First-principles data

1T-HfS$_2$, uniaxial strain ε = +1% along [0001] by TASK -> calculated min. direct gap 2.880 eV
Cu$_2$AgAsSeS$_3$ (space group Cm, monoclinic) by HSE06 -> calculated min. direct gap 0.847 eV
alpha-cristobalite GeO$_2$ (space group P4$_1$2$_1$2, tetragonal), uniaxial strain ε = +2% along [100] by HSE06 -> calculated min. direct gap 5.524 eV, energy relative to the unstrained structure 0.698 meV per atom, longitudinal stress in uniaxial tension (+) or compression (−) 1.009 GPa [experimental value: unstrained GeO2 (rutile, P42/mnm): band gap = 4.6 eV (single crystal, spectroscopic ellipsometry)]
MnSe (space group P-3m1) by TPSSh -> calculated min. direct gap 2.415 eV, maximum site-projected spin moment 4.305 μ_B, median energy of optical transitions 5.904 eV [experimental value: MnSe (F-43m): band gap = 3.4 eV (film)]
C$_3$H$_9$ClSn (space group P2$_1$/m, monoclinic) by r²SCAN+rVV10+SOC -> calculated min. direct gap 5.114 eV
CaAg$_2$S$_2$ (space group P-3m1, trigonal), at 20 gigapascals by r2SCAN -> calculated min. direct gap 1.552 eV
ZnNbVO$_6$ (space group Cm, monoclinic) by M06-SX -> calculated min. direct gap 4.678 eV
SnWO5 (space group C2), +2% uniaxial strain along [010] by M06-2X -> calculated min. direct gap 7.182 eV
SnBiSbTe$_4$ (space group P2$_1$/m, monoclinic) by r²SCANh -> calculated min. direct gap 0.881 eV
Si$_5$Ge$_4$Sn (space group Imm2, orthorhombic), uniaxial strain ε = -2.4% along [001] by r2SCAN (remark: doubtful: the gap is so narrow that the bands may be crossed or inverted) -> calculated min. direct gap 0.145 eV
SrO$_6$Br$_2$ (space group C2/c, monoclinic), in the BaO$_6$Br$_2$ lattice by PBEsol -> calculated min. direct gap 4.200 eV
BaBF$_5$ (space group Pmn2$_1$, orthorhombic), ε$_{biax}$ = +1.5% in the (001) plane by HSE06 -> calculated min. direct gap 9.745 eV
BaMnCO$_3$F$_2$ (space group P6$_3$/m, hexagonal), AFM, alternating (0001) planes by PBEsol -> calculated min. direct gap 2.059 eV
C$_{10}$H$_{14}$O$_4$Pt (space group P-1, triclinic), at 1.5 gigapascals by HSE12 -> calculated min. direct gap 4.048 eV, harmonic average of the effective mass of holes over crystal directions 1.630 m₀
La4Y3AlO12 (space group P-1), +2.4% biaxial strain in the (100) plane, other dimensions held by HSE06 -> calculated min. direct gap 5.880 eV
CaTiBr$_6$ (space group R-3, rhombohedral) by LC-ωPBE -> calculated min. direct gap 7.344 eV, median energy of optical transitions 12.61 eV